First-principles data

ordered Mg0.25Zn0.75O (space group Cc, monoclinic), Cu incorporated on the Zn sublattice (site 3 of 3), 1 out of 12; LC-ωPBE; calculated gap between filled and empty levels 8.045 eV; net spin moment of the cell 1 μB; largest spin moment on one atom 0.778 μB
Bi3 In3 Se8 (space group R-3m, rhombohedral); DFT (LDA) (remark: doubtful: it includes the strain energy of another functional's geometry); formation energy -0.37 eV/atom
I4 Se1 Tl2(101) surface (space group I4/mmm, tetragonal), 17.6-Å-thick slab; DFT (r2SCAN); surface energy 0.07 J/m2
wurtzite-derived BeSiN2, Co incorporated on the Si sublattice, 1 out of 8; DFT (r2SCAN); substitution energy 6.14 eV
Gd3AlO6 (space group Cmc21), neutral Cu interstitial, 40-atom cell; DFT (r2SCAN); net spin moment of the cell 85 μB; largest spin moment on one atom 6.846 μB
N1 Ti1 Zr3 (space group R-3m, rhombohedral); DFT (LDA); density of states within about 0.4 eV of the Fermi level 0.947 states/eV per atom
scheelite-type CaMoO4; hybrid DFT (HSE06); lattice constant a 5.241 Å; lattice constant c 11.46 Å [experimental value: a = 5.24, c = 11.46 Å (H0_4)]
Cl6 In1 Li2 Rb1 (space group R-3, rhombohedral), neutral Cl-site vacancy, 30 atoms per supercell; DFT (r2SCAN); net spin moment of the cell 1 μB; largest spin moment on one atom 0.296 μB
BaMgY2O5 (space group Immm), (100) surface, 7.5 Å film; hybrid DFT (HSE06); calculated band gap 3.64 eV
Ga1 La1 Pd2 (space group R-3m, rhombohedral), In incorporated on the Ga sublattice, 1 out of 8; hybrid DFT (HSE06); substitution energy 0.26 eV
K2 Pb1 Se1 Te1 (space group P21/m, monoclinic); DFT (LDA); electron effective mass 0.36 m_e
TmFe4Cu3O12 (space group Im-3); DFT-PBEsol; lattice constant a 7.078 Å [experimental value: a = 7.309 Å (300 K, diffraction)]
Ag1 Au1 K4 P2 (space group C2/m, monoclinic); LC-ωPBE; calculated widest gap near the Fermi level 5.678 eV; calculated gap between filled and empty levels 5.678 eV
Se2 V1 (space group P63/mmc, hexagonal); DFT (r2SCAN); magnetic moment 0.34 μB/atom
Al5 Rh4 Ru1 (space group P4/mmm, tetragonal); DFT (r2SCAN); lattice constant a 2.981 Å; lattice constant c 14.86 Å; density 8.146 g/cm³; mean distance to the nearest neighbour 2.557 Å; shortest distance between two atoms 2.542 Å
Ga5 Rh1 Sc1 (space group P4/mmm, tetragonal), neutral Rh-site vacancy, 28-atom simulation cell, with respect to the elemental phases; rSCAN (remark: doubtful: it includes the strain energy of another functional's geometry); formation energy 2.47 eV
BeZnTe2 (space group Cm), neutral Te vacancy (site 1 of 4), 32-atom cell; DFT-PBEsol; calculated widest gap near the Fermi level 1.711 eV; calculated gap between filled and empty levels 1.711 eV
Cr4 N1 (space group Fdd2, orthorhombic); HISS; calculated band gap 0.00 eV
PtPdSi4 (space group R-3m), (11-20) surface, 4.1 Å film; DFT (LDA); calculated band gap 0.00 eV
C1 Hf2 N3 Zr2 (space group P3m1, trigonal), Sn incorporated on the Zr sublattice (next to 6 N), 1 out of 8; DFT-PBEsol; density of states within about 0.4 eV of the Fermi level 0.289 states/eV per atom
Bi1 Cs1 H1 In1(11-20) surface (space group P3m1, trigonal), 7.1-Å-thick slab; MVS; calculated band gap 1.45 eV
As1 Ga1 Sn2 (space group I-42d, tetragonal); hybrid DFT (HSE06); volume 29.2 Å³/atom
Al4 Co1 Cu1 (space group P3m1, trigonal), neutral Al-site vacancy (next to 12 Al), 24 atoms per supercell; DFT (LDA); density of states within about 0.4 eV of the Fermi level 0.544 states/eV per atom; spin polarisation near the Fermi level -13.03 %; largest spin moment on one atom 0.537 μB
GaAl4P2As3 (space group I-4m2), (100) surface, 7.9 Å film; DFT (LDA) (remark: doubtful: it includes the strain energy of another functional's geometry); surface energy 0.93 J/m2
HfV2SnS8 (space group Pm); r2SCAN+D3(BJ); volume 20.1 Å³/atom
La3Ir7Pt2 (space group C2/m), Hf substituting for La (16-fold site), 1 in 9; DFT (r2SCAN); lattice constant a 9.300 Å; lattice constant b 5.368 Å; lattice constant c 9.378 Å; mean distance from the doped site to its 16 nearest neighbours 3.188 Å; change in volume per atom -1.060 %
Ag4 Mg5 Pd1 (space group P4/mmm, tetragonal); hybrid DFT (HSE06) (remark: doubtful: it includes the strain energy of another functional's geometry); formation energy -0.36 eV/atom
Cd1 Pb2 Se3 (space group Immm, orthorhombic); DFT-PBEsol (remark: doubtful: the gap is so narrow that the bands may be crossed or inverted); calculated band gap 0.09 eV
CaC2-III (space group C2/m, monoclinic); revPBE0; calculated widest gap near the Fermi level 4.432 eV; calculated gap between filled and empty levels 4.432 eV
ordered Mg0.125Cd0.5Zn0.375S (space group P3m1, trigonal); DFT (r2SCAN); lattice constant a 3.997 Å; lattice constant c 26.39 Å
Ag3 K2 Rb1 Sb2 (space group R-3m, rhombohedral); hybrid DFT (HSE06); calculated widest gap near the Fermi level 1.748 eV; calculated gap between filled and empty levels 1.748 eV
ScTaO4 (space group Pmn21); rMS-RPBEl (remark: doubtful: it includes the strain energy of another functional's geometry); formation energy -2.98 eV/atom